DFT results

NaSnSb in P63mc, neutral Sn vacancy, 24-atom cell by r2SCAN -> average nearest-neighbor outward relaxation at the defect site -0.289 Å, maximum atomic displacement in the host lattice 0.460 Å
TeO2 in P43212 by PBEsol -> atomic volume 14 Å^3/atom [measured: volume 14.66 Å³/atom (diffraction)]
w-BN by WC -> calculated direct gap Eg,dir 8.198 eV [measured: BN (hexagonal (layered), P63/mmc): smallest direct gap 6.42 eV (film, 300 K, photocurrent excitation spectroscopy)]
InGa3O6 in R3, neutral Ga vacancy (site 2 of 3), 40-atom cell, from the pure elements by PET-OMat-S (machine-learned potential) -> defect formation energy 8.3 eV
LuInAl2O6 in R3 by mBJ -> electron effective mass 0.45 m0
wurtzite InN in P63mc, (10-10) surface, 12.3 Å film by r2SCAN -> electron affinity 4.9 eV [measured: InN (P63mc): electron affinity 5.8 eV (approximate value)]
ordered Ge0.5Si0.5P, nanosheet by PBEsol -> electron affinity 4.1 eV
SnS2 in Fd-3m, (001)-oriented surface, 7.9 Å thin film by PBE -> electron affinity 5.0 eV [measured: SnS2 (2H polytype, hexagonal layered, P-3m1): electron affinity 4.16 eV (single crystal, (001) face, 300 K, IPES and XPS secondary electron cut-off)]
SC16 GaAs, (001)-oriented surface, 10.6 Å thin film by LDA (remark: doubtful: it includes the strain energy of another functional's geometry) -> surface energy per unit area 0.7 J/m2 [measured: GaAs (F-43m): surface energy 0.76 J/m² (single crystal, (110) face, double cantilever beam)]
NbTi in Cmmm, (100)-oriented surface, 4.8 Å thin film by PBE (remark: doubtful: it includes the strain energy of another functional's geometry) -> surface energy per unit area 1.9 J/m2
tolbachite (CuCl2), nanosheet, 2 monolayers by r2SCAN+D3(BJ) -> electron affinity 6.4 eV
gamma-GaSe in R3m, sheet, 4 layers by PBE+D3(BJ) -> cleavage energy 0.3 J/m2
In2GaAl3Sb6 in Cm by PBEsol -> E_f -0.1 eV per atom
hexagonal close-packed Ni by vdW-DF-C09 -> DOS within ~0.2 eV of EF 1.971 states/eV per atom, spin polarisation near the Fermi level -82.78 %, largest atomic spin magnetic moment 0.615 μ_B [measured: Ni (Fm-3m): ordered moment 0.6 μB (for Ni, reduced to saturation at 0 K)]
R-phase BiFeO3, Pb on the Fe site (Pb_{Fe}), 1 of 6 replaced by PBE -> cell length a 5.702 Å, c-axis lattice parameter 14.43 Å, ⟨d⟩ from the doped site to its 6 NNs 2.330 Å, lattice volume change on a per-atom basis 6.043 %
Zn6S5Se in P3m1 by PBEsol -> calculated largest gap near EF 1.583 eV, calculated energy of the lowest unoccupied state relative to the highest occupied state 1.583 eV
CoCuAl in F-43m by PBE -> DOS within ~0.2 eV of EF 1.023 states/eV per atom, average Fermi velocity 2.585 10⁵ m/s, spin polarisation near the Fermi level -40.62 %, largest atomic spin magnetic moment 0.668 μ_B
AgO4I in I41/a by LDA (remark: doubtful) -> DOS within ~0.4 eV of EF 0.406 states/eV per atom
In3GaAl2As6 in P3m1, neutral Ga-on-As antisite (Ga_{As}) (site 2 of 6), 36-atom simulation cell by PBE (remark: doubtful: the moment doesn't fit the electron count, so bands are partly filled on this k-mesh) -> total spin magnetic moment of the cell 0.662 μ_B, largest atomic spin magnetic moment 0.191 μ_B
PtPdSe2S2 in P21/c, neutral Se-on-Pd antisite (Se_{Pd}), 24-atom simulation cell by GLLB-SC -> calculated largest gap near EF 0.650 eV, calculated energy of the lowest unoccupied state relative to the highest occupied state 0.650 eV
zinc-blende CdO, (110)-oriented surface, 7.1 Å thin film by LDA -> calculated band-gap energy 0.6 eV [measured: bulk CdO (phase not stated): band gap 0.84 eV (low-temperature data where available)]
HfSnSe2Te2 in Pm, nanosheet, 1 monolayer by LDA (remark: doubtful) -> WF 5.4 eV
ThReB4 in Cmmm, (010) surface, 4.8 Å film by PET-MAD-S 1.6 (machine-learned potential) -> surface energy per unit area 2.5 J/m2
Al7P3As2Sb2 in R3m, neutral Sb vacancy (V_{Sb}) (site 1 of 2), 56-atom simulation cell by SCAN -> largest atomic spin magnetic moment 0.073 μ_B
Mn3Pt in P63/mmc by r2SCAN -> atomic volume 12 Å^3/atom [measured: Mn3Pt (Pm-3m): volume 14.08 Å³/atom (diffraction)]
AgCu5Sn2 in Amm2, Co on the Cu site (Co_{Cu}) (site 1 of 3), 1 of 20 replaced by LDA -> DOS within ~0.4 eV of EF 0.325 states/eV per atom
HfSTe in P3m1, nanosheet, 1 monolayer by LDA (remark: doubtful: it includes the strain energy of another functional's geometry) -> E_f -1.2 eV per atom
TaSSe in P3m1, neutral Se vacancy (V_{Se}) (site 1 of 4), 36-atom simulation cell by vdW-DF (remark: doubtful) -> DOS within ~0.4 eV of EF 0.615 states/eV per atom
GeSi11 in Cm, neutral Si vacancy (V_{Si}) (site 1 of 11), 36-atom simulation cell by PBEsol (remark: doubtful) -> total spin magnetic moment of the cell 0.001 μ_B
Ag3Na5O4 in I4/mmm by LAK -> calculated largest gap near EF 0.769 eV, calculated energy of the lowest unoccupied state relative to the highest occupied state 0.769 eV
ilmenite-type NaNbO3 in R-3, neutral O self-interstitial (O_{i}), 40-atom simulation cell by PBE -> calculated largest gap near EF 3.554 eV, calculated energy of the lowest unoccupied state relative to the highest occupied state 3.554 eV [measured: undoped NaNbO3 (perovskite, Pbcm): band gap 3.3 eV]
SiO2 in Cc, (010)-oriented surface, 4.4 Å thin film by PBEsol -> surface energy per unit area 0.6 J/m2 [measured: SiO2 (phase not stated): mean surface energy 0.287 J/m²]